DFT results

LDA (VWN) predicts that CuPd$_{3}$ (P6$_{3}$/mmc) has a mean density of states in a window of roughly ±0.2 eV centred on E$_{F}$ of 1.170 states/eV per atom.

PET-OMAD-S (machine-learned potential) predicts that ordered Cd$_{0.25}$Hg$_{0.25}$Zn$_{0.5}$Se$_{0.875}$S$_{0.125}$ (Pm) has an average volume per atom of 24.9 Å³ per atom.

SevenNet-0+D3(BJ) (machine-learned potential) gives Li$_{2}$Rb$_{2}$SiO$_{4}$ (P-1) an average volume per atom of 14.3 Å³ per atom.

HSE06 hybrid DFT gives P substituting for O (site 3 of 5) in B-type Sc2O3 (C2/m) (1 in 27) a substitution energy of 8.08 eV.

GGA-PBEsol predicts that a film, in (110) orientation, of Na$_{2}$KSb (about 8 Å thick, with In for the outermost Na) (remark: doubtful) has a work function of 3.01 eV.

MACE-MPA-0 (machine-learned potential) gives Be3HgTe4 (P-43m) a polycrystalline longitudinal sound velocity of 4.201 km s⁻¹, a S-wave velocity of the polycrystalline material of 2.323 km s⁻¹ and a Debye temperature Θ$_{D}$ from the average sound velocity of 260.1 K.

GGA-PBEsol gives BiAlNi$_{2}$Ti$_{2}$ (I-42d) a modulus of rigidity (Hill average) of 71.10 GPa, a Hill Young's modulus E$_{H}$ of 180.3 GPa, a C$_{11}$ of 231.1 GPa, a C$_{12}$ of 81.75 GPa and a C$_{13}$ of 78.18 GPa.

GGA-PBEsol predicts that Ni$_{3}$Co (R-3m) has a net magnetization of 0.87 Bohr magnetons per atom. As measured, Ni3Co (alloy, Fm-3m) has a saturation moment per atom of 0.9625 μB (magnetic induction).

DFT-LDA predicts that Al3Ga5C6 (Pm) has a hole conductivity effective mass (directional harmonic mean) of 0.477 m₀ and an optical transition energy (median) of 4.945 eV.

optB86b-vdW predicts that a lithium atom occupying a magnesium lattice site in Pt$_{3}$Mg (Cmmm) (1 in 8) (remark: doubtful: it includes the strain energy of another functional's geometry) has a substitution energy of 0.50 eV.

r2SCAN meta-GGA predicts that an arsenic atom occupying an oxygen lattice site in rock-salt cadmium oxide (6.25% As) has a mean density of states in a window of roughly ±0.4 eV centred on E$_{F}$ of 0.229 states/eV per atom.

GGA-PBEsol gives Cu2C3S3 (P-1) (remark: doubtful: the average over energy may be far from the value at the Fermi level itself, and can even change the other way) a mean density of states in a window of roughly ±0.4 eV centred on E$_{F}$ of 0.212 states/eV per atom.

DFT-LDA gives the ZnV$_{4}$C$_{2}$S (11-20) surface (P-6m2) (7.5 Å film) (remark: doubtful: it includes the strain energy of another functional's geometry) a surface formation energy of 2.77 J/m^2.

PET-OMAD-S (machine-learned potential) gives Y3PtZn2 (P-3m1) a lowest zone-center optical phonon frequency (negative if imaginary) of 54.90 cm-1.

r2SCAN+SOC gives the (010) face of lanthanum indate (LaInO$_{3}$) (P2$_{1}$/m) (8.2 Å film) (remark: doubtful: it includes the strain energy of another functional's geometry) a surface formation energy of 0.95 J/m^2.

vdW-DF3-opt2 gives a lead atom occupying a gallium lattice site in ordered LaGa$_{0.5}$Al$_{2.5}$ (Amm2) (1 in 4) a mean density of states in a window of roughly ±0.4 eV centred on E$_{F}$ of 0.332 states/eV per atom.

PET-OMat-S (machine-learned potential) predicts that Ni$_{2}$CoPtGe$_{4}$ (Pm) has a modulus of rigidity (Hill average) of 51.05 GPa, a Hill Young's modulus E$_{H}$ of 136.3 GPa, a max. Γ phonon freq. (computed cell) of 283.5 cm-1, a mixing enthalpy with respect to Pm PtNi$_{3}$Ge$_{4}$ and Pm PtCo$_{3}$Ge$_{4}$ of -7.697 meV per atom, a ν$_{VRH}$ of 0.335 and a polycrystalline longitudinal sound velocity of 4.636 km s⁻¹.

TM gives a nickel atom occupying a tin lattice site in cobalt distannide (CoSn$_{2}$) (I4/mcm) (25% Ni) a mean density of states in a window of roughly ±0.4 eV centred on E$_{F}$ of 0.761 states/eV per atom.

HLE17 gives a neutral aluminum-on-nickel antisite (next to 3 Al, 4 Hf and 4 Ni) in Al$_{2}$CuNi$_{3}$Hf$_{2}$ (P3m1) (32-atom cell) a mean density of states in a window of roughly ±0.4 eV centred on E$_{F}$ of 0.615 states/eV per atom.

HSE06 hybrid DFT gives a gallium atom occupying a zirconium lattice site (6-fold site) in hexagonal zirconium monoxide (1 in 18) a mean density of states in a window of roughly ±0.4 eV centred on E$_{F}$ of 0.143 states/eV per atom.

GGA-PBEsol gives Cu$_{2}$PdNi$_{5}$Mg$_{8}$ (P2/m) an average volume per atom of 14.2 Å³ per atom.

r2SCAN meta-GGA gives an atomically thin sheet of AgGeSeS$_{2}$ (C2/m) (1 layer) a work function of 5.70 eV.

HSE06 hybrid DFT predicts that the In$_{4}$AuIrSr$_{2}$ (010) surface (Amm2) (4.5 Å film) (remark: doubtful) has a mean density of states in a window of roughly ±0.2 eV centred on E$_{F}$ of 0.425 states/eV per atom.

GGA-PBEsol gives a cadmium atom occupying a zinc lattice site in Zn$_{2}$Ag$_{5}$Ca$_{2}$ (P4/mmm) (1 in 8) a substitution energy of 0.19 eV.

SG4 gives a tellurium atom occupying a selenium lattice site in shandite-type In$_{2}$Ni$_{3}$Se$_{2}$ (1 in 8) a substitution energy of 0.68 eV.

r2SCAN+rVV10 predicts that a boron atom occupying an antimony lattice site (site 2 of 2) in hexagonal GST-147 (P-3m1) (1 in 12) has a unit-cell edge length a of 4.245 angstrom, a lattice parameter c of 24.28 angstrom, an avg. dopant–NN distance (6 neighbors) of 3.121 angstrom and a relative change in volume per atom of -0.581 %.

PET-OMat-S+D3(BJ) (machine-learned potential) predicts that HgHI (P1) has an average volume per atom of 29.7 Å³ per atom.

DFT-LDA gives a tantalum atom occupying a scandium lattice site (14-fold site) in Sc$_{3}$Mg$_{5}$ (Cmmm) (1 in 12) (remark: doubtful: it includes the strain energy of another functional's geometry) a substitution energy of 1.56 eV.

HSE06 hybrid DFT gives a neutral vacant selenium site in a sheet of Nb$_{2}$CSSe (35-atom cell, from the pure elements) (remark: doubtful: it includes the strain energy of another functional's geometry) a formation enthalpy of 1.62 eV.

HSE06 hybrid DFT predicts that ZnAuRh$_{2}$Ba$_{4}$ (P-6m2) has a mean density of states in a window of roughly ±0.4 eV centred on E$_{F}$ of 0.626 states/eV per atom.

r2SCAN+D3(BJ)-ATM predicts that ScSbSe$_{3}$ (Cm) has an average volume per atom of 25.6 Å³ per atom.

rMS-RPBEl gives a tungsten atom occupying a tin lattice site in SnCu$_{3}$ (P6$_{3}$/mmc) (16.7% W) a mean density of states in a window of roughly ±0.4 eV centred on E$_{F}$ of 0.359 states/eV per atom.